## NiSO4·H2O (C2/c)
revTPSS results
remark: in its own antiferromagnetic order
magnetic moment per atom: 0.00 μB per atom

## TiOCl (Pmmn)
r2SCAN+rVV10 results
remark: in its own antiferromagnetic order
magnetic moment per atom: 0.00 μB per atom

## CaC2-type KO2
r2SCAN0 results
remark: in its own antiferromagnetic order
magnetic moment per atom: 0.00 μB per atom

## cubic Ru4PrP12 (Im-3)
HSEsol results
remark: 4f moments left out
magnetic moment per atom: 0.00 μB per atom

## α-PdTi
revPBE results
magnetic moment per atom: 0.00 μB per atom

## orthorhombic GaY (Cmcm)
revPBE+D3 results
magnetic moment per atom: 0.00 μB per atom

## trigonal Cu3MgO6H6Cl2 (P-3m1)
optB86b-vdW results
magnetic moment per atom: 0.17 μB per atom

## hexagonal GaCr2C (P63/mmc)
PBE+D3 results
remark: in its own antiferromagnetic order
magnetic moment per atom: 0.00 μB per atom

## alpha-Fe2O3
rVV10 results
remark: in its own antiferromagnetic order
magnetic moment per atom: 0.00 μB per atom
measured: saturation moment per atom = 0.002 μB (α (hematite), in a saturating field, along perpendicular to [111], weak ferromagnetic moment of canted antiferromagnet)

## WTe2 (Pmn21)
vdW-DF2 results
magnetic moment per atom: 0.00 μB per atom

## hexagonal TaPbSe2 (P-6m2)
vdW-DF-cx results
magnetic moment per atom: 0.00 μB per atom

## Cu3Au-type Pt3Cr
vdW-DF-cx results
magnetic moment per atom: 0.67 μB per atom
measured: saturation moment per atom = 0.545 μB (Cu3Au type, 0 K, ordered state)

## tetragonal CuSr2O2Cl2 (I4/mmm)
B3LYP results
remark: in its own antiferromagnetic order
magnetic moment per atom: 0.00 μB per atom

## α-USi2
rev-vdW-DF2 results
remark: in its own antiferromagnetic order
magnetic moment per atom: 0.00 μB per atom

## orthorhombic AgCs2F4 (Cmce)
DFT-PBE results
magnetic moment per atom: 0.14 μB per atom
measured: saturation moment per atom = 0.1286 μB (saturation magnetization)

## rock-salt EuO
r2SCAN+D4 results
magnetic moment per atom: 3.49 μB per atom
measured: saturation moment per atom = 3.52 μB

## La5Si3 (I4/mcm)
vdW-DF3-opt2 results
magnetic moment per atom: 0.00 μB per atom

## cubic Pd3Gd (Pm-3m)
DFT-r2SCAN results
remark: in its own antiferromagnetic order
magnetic moment per atom: 0.00 μB per atom
measured: saturation moment per atom = 1.75 μB (cubic AuCu3 type, 1.8 K, isothermal magnetisation)

## rhombohedral OsCa3LiO6 (R-3c)
vdW-DF-cx results
remark: in its own antiferromagnetic order
magnetic moment per atom: 0.00 μB per atom

## natalyite (VNaSi2O6)
PBE+D3 results
remark: in its own antiferromagnetic order
magnetic moment per atom: 0.00 μB per atom

## rock-salt UO
HSE06+D3 results
magnetic moment per atom: 1.08 μB per atom

## Gd-211 (CuGd2BaO5)
r2SCANh results
remark: in its own antiferromagnetic order
magnetic moment per atom: 0.00 μB per atom

## LuFe2O4 (R-3m)
PBE+D3 results
remark: D3 may have made this false; in its own antiferromagnetic order
magnetic moment per atom: 0.00 μB per atom
measured: saturation moment per atom = 0.4143 μB (charge-ordered layered rhombohedral-derived, magnetisation)

## orthorhombic NiCeC2 (Amm2)
r2SCAN+D3 results
remark: in its own antiferromagnetic order
magnetic moment per atom: 0.00 μB per atom